1. MgGeZnO3 [P3m1]: PBEsol hole mass (harmonic mean over directions) 2.912 m_e
2. O3-CoNaO2, at 20 GPa: LDA (VWN) (remark: doubtful) electron effective mass 1.11 electron masses
3. CoCu3 [R-3m]: MACE-MPA-0 (machine-learned potential) shear modulus (Hill average) 55.02 GPa, Young's modulus (Hill average) 145.9 GPa, elastic constant C11 246.9 GPa, elastic constant C12 108.3 GPa, elastic constant C13 74.36 GPa, elastic constant C33 247.0 GPa
4. HfO6PbSr2 [Pmm2]: MACE-MPA-0 (machine-learned potential) volume 15.1 Å³ per atom
5. AgCu2Ni [F-43m]: PET-OMat-S (machine-learned potential) volume 13.0 Å³ per atom
6. LuN8O6Si6Y3 [Cm]: MACE-MPA-0 (machine-learned potential) lowest optical phonon at the zone centre (negative if imaginary) 64.04 cm⁻¹
7. N7Sc6Y [R-3m]: PET-OMAD-S (machine-learned potential) (remark: without LO-TO splitting) highest zone-center phonon 650 cm⁻¹
8. ordered Sn0.5Ge2.5N4 [Pm], (001) biaxial strain, ε = -1.2%: PBEsol lattice constant a 8.004 Å, lattice constant b 3.099 Å, lattice constant c 8.219 Å, density 5.508 g/cm³, mean distance to the nearest neighbour 1.844 Å, shortest distance from N to its first shell of neighbours 1.807 Å
9. InN4Sc2Y [P2/m], biaxially strained by +2.25% in the (001) plane, cell otherwise fixed: PBEsol computed smallest direct gap 0.707 eV
10. wurtzite BeO, (0001) biaxial strain, ε = +1.2%: LDA computed smallest direct gap 7.072 eV; vs experimental value: unstrained BeO (wurtzite, P63mc): band gap 10.6 eV
11. Cl6CuInTl2 [P-3m1]: PBE electron effective mass 0.74 electron masses
12. ordered Nb0.5Ta0.5Mo [Fm-3m]: SevenNet-0 (machine-learned potential) volume 17.0 Å³ per atom
13. CdMgO6Sn2 [R3], biaxially strained by +1.5% in the (10-10) plane, cell otherwise fixed: HSE06@PBE computed band gap 3.18 eV
14. Al4GaInSb6 [P3m1], (0001) biaxial strain, ε = -0.8%: PBE computed band gap 0.20 eV
15. FeCoF4 [Cmmm]: SevenNet-0 (machine-learned potential) bulk modulus 96 GPa
16. SSb8Se6Te5, two-dimensional structure: PBE (remark: doubtful) electron affinity 3.96 eV
17. In3GaSb4 [R3m]: PBEsol volume 33.1 Å³ per atom
18. Mn2Te3 [R-3]: PET-OMat-S (machine-learned potential) (remark: without LO-TO splitting) highest zone-center phonon 185 cm⁻¹
19. CO4Sn [I-4], biaxially strained by +2.4% in the (001) plane, cell otherwise fixed: PBE static dielectric constant 7.4
20. Ge2SSe3Sn2 [R-3m], (0001) biaxial strain, ε = +2.4%: PET-MAD-S 1.6 (machine-learned potential) volume 24.7 Å³ per atom
21. In6N5P [Cm]: PBEsol+D3 formation energy -0.13 eV per atom
22. Ag2AlGaSe4 [I-4]: PBEsol+D3(BJ) electron effective mass 0.09 electron masses
23. Al3LaO6 [R3]: MACE-MPA-0 (machine-learned potential) formation energy -3.17 eV per atom
24. M'-O4TaY, +1% [010] uniaxial strain: HSE06@PBE computed band gap 5.97 eV; vs experimental value: unstrained O4TaY (P2/c): band gap 5.1 eV (powder, absorption edge and luminescence excitation)